Computed values

Within r²SCAN+SOC, V8Pd (space group I4/mmm) is found to have a calculated band gap of 0.00 eV.

Within DFT (PBEsol), a thin film exposing the (110) face of PbPtHf (about 11 Å thick, with Si for the outermost Pb) is found to have a calculated band gap of 0.00 eV.

Within HSE06 hybrid DFT, the (11-20) face of hexagonal InTi4C2P (space group P-6m2) (7.8 Å film) is found to have a calculated band gap of 0.00 eV.

Within PBEsol+DMFT, the (110) face of tetragonal AgPd8 (space group I4/mmm) (11.7 Å film) is found to have a calculated band gap of 0.00 eV.

Within DFT-LDA, a 2D sheet of trigonal NiCo2Te6 (space group P-31m) (1 layer) is found to have a calculated band gap of 0.00 eV.

Within r2SCAN meta-GGA, the (100) face of tetragonal SnAg (space group I4/m) (10.6 Å film) is found to have a calculated band gap of 0.00 eV.

Within r²SCAN-L, hexagonal Zn2Ag (space group P6_3/mmc) is found to have a calculated band gap of 0.00 eV.

The (10-10) face of trigonal RhRu2 (space group P-3m1) (9.3 Å film) was studied in DFT (PBEsol), where its calculated band gap equals 0.00 eV.

A thin film exposing the (010) face of Pt5Mo (about 12 Å thick, with Ir for the outermost Pt) was studied in HSE06 hybrid DFT, where its calculated band gap equals 0.00 eV.

rhombohedral ZnPdSr2 (space group R3m) was studied in HSE06 hybrid DFT, where its calculated band gap equals 0.00 eV.

Within r2SCAN meta-GGA, the (10-10) face of hexagonal Al3Ni2IrY3 (space group P-62m) (6.0 Å film) is found to have a calculated band gap of 0.00 eV.

Zr3Ti3FeSe2 (space group P31m) was studied in HSE06 hybrid DFT, where its calculated band gap equals 0.00 eV.

The (100) face of monoclinic KGeF3 (space group P2_1/m) (13.5 Å film) was studied in r²SCAN+SOC, where its calculated band gap equals 4.18 eV.

tetragonal InPd8 (space group I4/mmm) was studied in HSE06 hybrid DFT, where its calculated band gap equals 0.00 eV.

rhombohedral Zn6CuPtBa2 (space group R-3m) was studied in HSE12s, where its calculated band gap equals 0.00 eV.

Within vdW-DF-C09, rhombohedral Hf3WSc3N8 (space group R-3m) is found to have a calculated band gap of 0.00 eV.

The (010) face of orthorhombic GaZnBa (space group Pnma) (9.7 Å film) was studied in r²SCAN+D4+SOC, where its calculated band gap equals 0.00 eV.

The (11-20) surface of TiIrGe (space group P-6m2) (10.6 Å film) was studied in HSEsol, where its calculated band gap equals 0.00 eV. In the lab, bulk TiIrGe (Pnma) shows a band gap of 0 eV (a metal, no gap).

Within DFT (PBEsol), tetragonal Sn3Ru4Sc (space group I4/mmm) is found to have a calculated band gap of 0.00 eV.

A sheet of As (space group P-3m1) (1 layer) was studied in PBEsol+D3(BJ), where its calculated band gap equals 1.76 eV. When bulk As (amorphous) is measured, the band gap is 1.18 eV (300 K).

Within DFT (PBEsol), the (110) surface of VMnAl2 (space group F-43m) (4.1 Å film) is found to have a calculated band gap of 0.00 eV.

Within HSE06 hybrid DFT, a thin film exposing the (100) face of HgCd2Te3 (about 14 Å thick ({11-20} on the underlying hexagonal axes), with Se for the outermost Te) is found to have a calculated band gap of 1.64 eV.

Within r²SCAN+rVV10, Co2AgSn4 (space group R-3m) is found to have a calculated band gap of 0.00 eV.

The (11-20) surface of NaIrS2 (space group P-3m1) (5.4 Å film) was studied in r2SCAN meta-GGA, where its calculated band gap equals 0.00 eV.